r2SCAN run on orthorhombic bismuth tungstate in Aea2, #41, at 8 GPa finished: unit-cell parameter a = 5.417 Å, b-axis lattice constant = 15.82 Å, c lattice constant = 5.375 Å, theoretical density = 10.06 g cm⁻³, average nearest-neighbour interatomic distance = 1.988 Å, maximum distance from W to its first-shell neighbors = 1.858 Å [measured: Bi2WO6 (Aea2): a = 5.461 Å (nanostructure, powder XRD, on the paper's own axes); Bi2WO6 (Pca21) at ambient pressure: density 9.5 g/cm³]
r2SCAN run on BaRh3B2 in P6/mmm, +1% biaxial strain in the (0001) plane finished: unit-cell parameter a = 5.800 Å, c lattice constant = 2.944 Å, theoretical density = 9.055 g cm⁻³, average nearest-neighbour interatomic distance = 2.348 Å, distance from rhodium to the closest atom in its first coordination shell = 2.229 Å, maximum distance from Rh to its first-shell neighbors = 2.229 Å
HSE06 run on monoclinic Ag2Ga2STe3 in C2, #5, at 1.5 GPa finished: unit-cell parameter a = 12.92 Å, b-axis lattice constant = 6.248 Å, c lattice constant = 6.104 Å, theoretical density = 5.804 g cm⁻³, average nearest-neighbour interatomic distance = 2.480 Å
HSE06 run on monoclinic SnSi3Ge6 in Cm, #8 finished: unit-cell parameter a = 20.90 Å, b-axis lattice constant = 4.025 Å, c lattice constant = 5.698 Å, theoretical density = 4.597 g cm⁻³, average nearest-neighbour interatomic distance = 2.421 Å, β (conventional cell) = 105.7 degrees
PBEsol run on cubic LiCu2Si in Fm-3m, #225, at 5 GPa finished: unit-cell parameter a = 5.614 Å, theoretical density = 6.087 g cm⁻³, average nearest-neighbour interatomic distance = 2.431 Å, distance from lithium to the closest atom in its first coordination shell = 2.431 Å, maximum distance from Li to its first-shell neighbors = 2.431 Å [measured: LiCu2Si (Fm-3m) at ambient pressure: a = 5.776 Å (diffraction)]
r2SCAN run on orthorhombic ZrRhPdCu in Pmmm, #47 finished: unit-cell parameter a = 3.672 Å, b-axis lattice constant = 3.931 Å, c lattice constant = 4.172 Å, theoretical density = 10.04 g cm⁻³, average nearest-neighbour interatomic distance = 2.690 Å
r2SCAN run on tetragonal BeZnS2 in P-4m2, #115, +3% biaxial strain in the (001) plane finished: unit-cell parameter a = 3.718 Å, c lattice constant = 5.033 Å, theoretical density = 3.306 g cm⁻³, average nearest-neighbour interatomic distance = 2.209 Å, distance from zinc to the closest atom in its first coordination shell = 2.324 Å, maximum distance from Zn to its first-shell neighbors = 2.324 Å
r2SCAN run on tetragonal MgCoNi2C in P4/mmm, #123 finished: unit-cell parameter a = 3.807 Å, c lattice constant = 3.683 Å, theoretical density = 6.616 g cm⁻³, average nearest-neighbour interatomic distance = 2.028 Å
r2SCAN run on Sn4SiGe3 in Cm finished: unit-cell parameter a = 16.02 Å, b-axis lattice constant = 4.301 Å, c lattice constant = 7.432 Å, theoretical density = 5.276 g cm⁻³, average nearest-neighbour interatomic distance = 2.539 Å, β (conventional cell) = 117.6 degrees
r2SCAN run on cubic PtSi2 in Fm-3m, #225 finished: unit-cell parameter a = 5.764 Å, theoretical density = 8.716 g cm⁻³, average nearest-neighbour interatomic distance = 2.496 Å, mean Pt–neighbor distance (8 nearest neighbors) = 2.496 Å
r2SCAN+D3(BJ) run on hexagonal hafnium ditelluride in P63mc, #186, at 1.5 GPa finished: unit-cell parameter a = 3.929 Å, c lattice constant = 13.37 Å, theoretical density = 8.058 g cm⁻³, average nearest-neighbour interatomic distance = 2.865 Å, distance from hafnium to the closest atom in its first coordination shell = 2.863 Å, maximum distance from Hf to its first-shell neighbors = 2.871 Å
r2SCAN+D3(BJ) run on 1T-tantalum diselenide, -1% uniaxial strain along [1-100] finished: unit-cell parameter a = 3.458 Å, c lattice constant = 6.292 Å, theoretical density = 8.587 g cm⁻³, average nearest-neighbour interatomic distance = 2.584 Å, distance from tantalum to the closest atom in its first coordination shell = 2.584 Å, maximum distance from Ta to its first-shell neighbors = 2.589 Å [measured: unstrained TaSe2 (1T, P-3m1): a = 3.477, c = 6.272 Å, density 8.569 g/cm³]
HSE06+D3 run on monoclinic hafnium trisulfide in P21/m, #11, +1% uniaxial strain along [100] finished: unit-cell parameter a = 5.130 Å, b-axis lattice constant = 3.573 Å, c lattice constant = 9.111 Å, theoretical density = 5.501 g cm⁻³, average nearest-neighbour interatomic distance = 2.311 Å, distance from sulfur to the closest atom in its first coordination shell = 2.056 Å [measured: HfS3 (monoclinic ZrSe3-type, P21/m): a = 5.114, b = 3.608, c = 8.974 Å (powder XRD, on the paper's own axes); unstrained HfS3 (P21/m): density 5.7 g/cm³]
r2SCAN+D3(BJ) run on tetragonal Ti4SnGeAs2Te4 in I-42m, #121 finished: unit-cell parameter a = 5.459 Å, c lattice constant = 16.17 Å, theoretical density = 7.187 g cm⁻³, average nearest-neighbour interatomic distance = 2.785 Å, distance from titanium to the closest atom in its first coordination shell = 2.732 Å, maximum distance from Ti to its first-shell neighbors = 3.048 Å
r2SCAN run on half-Heusler ScRhTe finished: unit-cell parameter a = 6.276 Å, theoretical density = 7.400 g cm⁻³, average nearest-neighbour interatomic distance = 2.718 Å, mean Te–neighbor distance (4 nearest neighbors) = 2.718 Å
r2SCAN run on tetragonal TiPtHg in P4/nmm, #129 finished: unit-cell parameter a = 3.356 Å, c lattice constant = 9.475 Å, theoretical density = 13.81 g cm⁻³, average nearest-neighbour interatomic distance = 2.741 Å, distance from platinum to the closest atom in its first coordination shell = 2.625 Å, maximum distance from Pt to its first-shell neighbors = 2.972 Å
r2SCAN run on RuPt7 in Fm-3m finished: unit-cell parameter a = 7.841 Å, theoretical density = 20.20 g cm⁻³, average nearest-neighbour interatomic distance = 2.772 Å
r2SCAN run on tetragonal Zr2Sb in I4/mmm, #139 finished: unit-cell parameter a = 4.140 Å, c lattice constant = 15.89 Å, theoretical density = 7.421 g cm⁻³, average nearest-neighbour interatomic distance = 2.933 Å, mean Zr–neighbor distance (5 nearest neighbors) = 2.962 Å
r2SCAN run on orthorhombic tantala in Pmmn, #59 finished: unit-cell parameter a = 3.836 Å, b-axis lattice constant = 13.01 Å, c lattice constant = 3.875 Å, theoretical density = 7.590 g cm⁻³, average nearest-neighbour interatomic distance = 1.902 Å, distance from oxygen to the closest atom in its first coordination shell = 1.860 Å [measured: Ta2O5 (phase not stated): density 8.2 g/cm³ (printed as specific gravity)]
HSE06 run on Fr2MoCuI6 in Fm-3m, at 1.5 GPa (remark: not the ground state) finished: unit-cell parameter a = 11.35 Å, theoretical density = 6.213 g cm⁻³, average nearest-neighbour interatomic distance = 3.053 Å, distance from copper to the closest atom in its first coordination shell = 2.869 Å, maximum distance from Cu to its first-shell neighbors = 2.869 Å, volume change = -5.848 %
r2SCAN run on monoclinic InGa3P2Sb2 in Pm, #6, -3% uniaxial strain along [100] finished: unit-cell parameter a = 6.603 Å, b-axis lattice constant = 4.151 Å, c lattice constant = 7.333 Å, theoretical density = 5.201 g cm⁻³, average nearest-neighbour interatomic distance = 2.456 Å, distance from phosphorus to the closest atom in its first coordination shell = 2.384 Å
r2SCAN run on triclinic magnesium pyrovanadate, -1% biaxial strain in the (010) plane finished: unit-cell parameter a = 4.881 Å, b-axis lattice constant = 5.438 Å, c lattice constant = 10.49 Å, theoretical density = 3.327 g cm⁻³, average nearest-neighbour interatomic distance = 1.755 Å, distance from oxygen to the closest atom in its first coordination shell = 1.630 Å [measured: Mg2V2O7 (P-1): a = 4.928, b = 5.416, c = 10.67 Å (powder X-ray diffraction, on the paper's own axes); unstrained Mg2V2O7 (triclinic, P-1): density 3.26 g/cm³ (calculated from unit cell, X-ray)]
r2SCAN run on rhombohedral La2CoSn in R3m, #160, +0.8% biaxial strain in the (11-20) plane finished: unit-cell parameter a = 4.638 Å, c lattice constant = 16.72 Å, theoretical density = 7.340 g cm⁻³, average nearest-neighbour interatomic distance = 2.887 Å, distance from lanthanum to the closest atom in its first coordination shell = 3.036 Å, maximum distance from La to its first-shell neighbors = 3.785 Å
r2SCAN run on SnGe3C2 in P3m1 finished: unit-cell parameter a = 3.610 Å, c lattice constant = 9.030 Å, theoretical density = 5.878 g cm⁻³, average nearest-neighbour interatomic distance = 2.050 Å, distance from germanium to the closest atom in its first coordination shell = 1.975 Å, maximum distance from Ge to its first-shell neighbors = 2.169 Å